First-principles data

Calculations on MgHfAg4 [Cmmm] (at 6 GPa) with GGA-PBEsol (remark: without LO-TO splitting) yield an ω_max(Γ) of 257 cm^-1.

Calculations on MoPt2Zn [P4/mmm] with PET-OMat-S (machine-learned potential) (remark: without LO-TO splitting) yield an ω_max(Γ) of 221 cm^-1.

Calculations on Ag2GaBSe4 [I-4] with PET-OMAD-S (machine-learned potential) (remark: without LO-TO splitting) yield an ω_max(Γ) of 536 cm^-1.

Calculations on MgAcSiBr [R-3m] with rVV10 (remark: without LO-TO splitting) yield an ω_max(Γ) of 307 cm^-1.

With PET-OMAD-S (machine-learned potential), we obtain for rock salt indium(III) nitride [Fm-3m] (-1.6% isotropic strain within the (110) plane) (remark: without LO-TO splitting) an ω_max(Γ) of 346 cm^-1. As measured, InN (F-43m) has a highest zone-centre phonon of 457 cm⁻¹ (film, Raman scattering).

Calculations on YTeH [C2/m] with r2SCAN+rVV10 (remark: without LO-TO splitting) yield an ω_max(Γ) of 4369 cm^-1.

With BEEF-vdW, we obtain for AuCuIn2Te4 [I-4] (remark: without LO-TO splitting) an ω_max(Γ) of 156 cm^-1.

Calculations on MgHfPtZn [F-43m] (at 15 GPa) with optPBE-vdW (remark: without LO-TO splitting) yield an ω_max(Γ) of 302 cm^-1.

With r²SCAN, we obtain for calcium indate (CaIn2O4) [Cmcm] (+1.5% isotropic strain within the (100) plane) (remark: without LO-TO splitting) an ω_max(Γ) of 605 cm^-1.

Calculations on ScAu4 [I4/m] with GGA-PBEsol (remark: without LO-TO splitting) yield an ω_max(Γ) of 221 cm^-1.

With PET-OMat-S (machine-learned potential), we obtain for CdSiBi2 [I-42d] (uniaxial strain ε = -2% along [100]) (remark: without LO-TO splitting) an ω_max(Γ) of 281 cm^-1.

With r²SCAN, we obtain for barium antimonate (BaSb2O6) [P4/mmm] (+2% isotropic strain within the (001) plane) (remark: without LO-TO splitting) an ω_max(Γ) of 904 cm^-1.

With r²SCAN, we obtain for Sr2Sn4Te5S [C2/m] (remark: without LO-TO splitting) an ω_max(Γ) of 223 cm^-1.

Calculations on Ti3C2N [P-3m1] (uniaxial ε_[1-100] = +2.4%, ε_⊥ = 0) with r²SCAN (remark: without LO-TO splitting) yield an ω_max(Γ) of 685 cm^-1.

With GGA-PBEsol, we obtain for W2Rh [Fd-3m] (at the lattice parameters of Cr2Rh) (remark: without LO-TO splitting) an ω_max(Γ) of 453 cm^-1.

With GGA-PBEsol, we obtain for Cs2PdH6 [Fm-3m] (remark: without LO-TO splitting) an ω_max(Γ) of 1946 cm^-1.